{"formula": "MgCuSn", "sg": "F-43m", "xc": "r²SCAN", "variation of reflectance R with polarisation at 800 nm [points]": 0}
{"formula": "hexagonal O2 Pr2 S1", "sg": "P63/mmc", "xc": "HSE06", "remark": "4f levels left out", "calculated energy band gap [eV]": 3.74}
{"formula": "hexagonal B4 Sc3 Si2", "sg": "P-62m", "xc": "r²SCAN+rVV10", "D_calc [g/cm3]": 3.61, "energy above the convex hull of competing phases [meV atom⁻¹]": 11, "cohesive energy (E_coh) [eV/atom]": 6.07, "density of states at the Fermi level [per eV per atom]": 0.20}
{"formula": "orthorhombic Ru1 Si1 W1(0 1 2) slab", "sg": "Pnma", "xc": "r²SCAN", "surface energy σ [J m⁻²]": 2.50}
{"formula": "tetragonal Au4 Ca1 Zn2(2 1 1) slab", "sg": "I4/mmm", "xc": "r²SCAN", "surface energy σ [J m⁻²]": 0.84}
{"formula": "tetragonal Cu2 In1 Li1 S4", "sg": "I-4", "xc": "r²SCAN+rVV10", "remark": "the magnetic order is undecided", "magnetic moment per atom [μB/atom]": 0.09}
{"formula": "trigonal Cu2 Sb1 Se4 Tl1", "sg": "P3121", "xc": "HSE06", "calculated energy band gap [eV]": 0.91}
{"formula": "cubic Ag2 S1", "sg": "Pn-3m", "xc": "r²SCAN+rVV10", "V/N [Å3/atom]": 25.7, "experimental value": "Ag2 S1 (P21/c): volume 18.93 Å³/atom (diffraction)"}
{"formula": "triclinic Cu2 Mg11 Sb8(0 0 1) slab", "sg": "P-1", "xc": "r²SCAN", "surface energy σ [J m⁻²]": 0.49}
{"formula": "ThSnN", "sg": "P4/nmm", "xc": "r²SCAN+rVV10, from the Fermi surface", "⟨ωp⟩ [eV]": 4.52}
{"formula": "HfV2O7", "sg": "R-3", "xc": "r²SCAN+U+rVV10", "D_calc [g/cm3]": 3.95, "energy above the convex hull of competing phases [meV atom⁻¹]": 0}
{"formula": "orthorhombic Cu1 Mg2 Se6", "sg": "Pnnm", "xc": "r²SCAN+rVV10", "G-modulus [GPa]": 24, "Young's modulus [GPa]": 63}